Simulation summary

| Crystal | Symmetry | Case | Theory | Remark | Result | expt. |
|---|---|---|---|---|---|---|
| In3Ga2Al3P7N | Cm | - | vdW-DF | - | formation energy -0.42 eV per atom | - |
| MgZn2-type KAu2 | - | - | PBE | - | a 5.767 angstrom; lattice parameter c 9.850 angstrom; volumetric mass density 10.14 g/cc; mean nearest-neighbor separation 3.060 angstrom; K–neighbour distance averaged over the 16 closest atoms 3.471 angstrom | a = 5.623, c = 9.791 Å (diffraction) |
| cuprite-type Ag2O | Pn-3m | (111) face, 10.7 Å thick | LDA | - | electron affinity 4.84 eV | - |
| HfNbCN | R3m | neutral vacancy on the carbon sublattice (VC), 28-atom host supercell, chemical potentials taken from the elemental phases | PBE | doubtful: it includes the strain energy of another functional's geometry | E_f 1.69 eV | - |
| ordered Ge0.7Sn0.1Si0.2 | Imm2 | - | PET-OMat-S (machine-learned potential) | - | G_Hill 41.31 GPa; Hill-averaged Young's modulus 100.1 GPa; maximum phonon frequency at Γ (simulation cell) 369.2 cm⁻¹; mixing enthalpy with respect to Cm Ge7Si3 and Cm Ge7Sn3 19.48 meV per atom; polycrystalline Poisson's ratio ν (Hill average) 0.211; estimated Vickers hardness (empirical correlation) 6.238 GPa | - |
| shandite-type Ni3In2S2 | - | cadmium on the indium site (CdIn) (6-fold site), site fraction 1/8 | PBE | - | a 5.419 angstrom; lattice parameter c 13.72 angstrom; average nearest-neighbor distance at the 6-coordinate dopant site 2.812 angstrom; per-atom volume change ΔV/V_0 -0.066 % | - |
| AuSbS2 | P4mm | nanosheet, 3 layers thick | LDA | - | electronic density of states near the Fermi level (within about 0.2 eV) 0.231 states/eV per atom | - |
| SnSiO4 | Cmmm | (010) surface, 9.7 Å film | PBE | - | electron affinity 5.56 eV | - |
| hexagonal Ge2Sb2Te5 | - | - | rVV10 | - | a 4.347 angstrom; lattice parameter c 17.36 angstrom | a = 4.216, c = 17.174 Å (hexagonal) |
| Ga2AlAs3 | Imm2 | - | PBE+D3(BJ) | doubtful: it includes the strain energy of another functional's geometry | formation energy -0.36 eV per atom | - |
| ordered Cd0.8Hg0.2Te | R3m | (11-20) face, 4.6 Å thick | PBEsol | - | VBM depth below vacuum 5.29 eV | - |
| WSiC2 | R3m | neutral vacancy on the carbon sublattice (VC) (3-fold site), periodic cell with 28 atoms | r²SCAN | - | average outward displacement of the defect's nearest neighbors -0.182 angstrom; maximum displacement of a host atom from its unrelaxed position 0.526 angstrom | - |
| ordered Cd0.5Zn0.5Te | P3m1 | (11-20) face, 9.0 Å thick | PBE+D3 | - | VBM depth below vacuum 5.39 eV | - |
| Ge2SbGaTe5 | P3m1 | - | PBE | - | electronic density of states near the Fermi level (within about 0.4 eV) 0.325 states/eV per atom | - |
| SrPtAs | P6_3/mmc | lead on the arsenic site (PbAs), site fraction 1/8 | PET-MAD-S 1.6 (machine-learned potential) | - | substitution energy 1.38 eV | - |
| ordered Ga0.75Al0.25As0.75Sb0.25 | Cm | (010) face, 10.2 Å thick | PBEsol | - | specific surface energy 0.65 J/m² | - |
| L10 FeNi | P4/mmm | (110) surface, 3.5 Å film | AM05 | doubtful: it includes the strain energy of another functional's geometry | specific surface energy 3.09 J/m² | - |
| PtPdSi2 | P2_1/m | - | SevenNet-l3i5 (machine-learned potential) | - | formation energy -0.61 eV per atom | - |
| HfO2 | P4_2/nmc | (100) face, 7.1 Å thick | PBEsol | - | electron affinity 2.03 eV | HfO2 (phase not stated): electron affinity 2.7 eV |
| CoPtAl2 | P4/mmm | (110) face, 6.4 Å thick | r²SCAN | doubtful | E_vac − E_F 4.91 eV | - |
| NiO | R-3m | aluminum on the nickel site (AlNi), site fraction 1/14 | PBEsol | - | a 2.921 angstrom; lattice parameter c 7.118 angstrom; average nearest-neighbor distance at the 6-coordinate dopant site 1.931 angstrom; per-atom volume change ΔV/V_0 0.273 % | - |
| L12 TiAl3 | Pm-3m | - | PBE | doubtful: the cell and its end members may not have kept one structure | mixing enthalpy (reference states: Al and Ti, both in space group Fm-3m) -387.2 meV per atom | - |
| TiTaAl2 | Pmmm | neutral aluminum-on-tantalum antisite (AlTa), periodic cell with 32 atoms | PBE | - | electronic density of states near the Fermi level (within about 0.4 eV) 0.598 states/eV per atom | - |
| TiSSe | P6_3mc | - | PBE+D3(BJ) | - | formation energy -1.27 eV per atom | - |